DFT results

We ran PET-OMAD-S (machine-learned potential) on cubic Laves phase SrPd2 [Fd-3m] and found that its volume per atom is 19.6 Å³ per atom. When it is measured, the volume is 19.77 Å³/atom (diffraction). When C1 Hf1 Mo1 [No. 160] is calculated with PBEsol, the volume per atom is 13.9 Å³ per atom.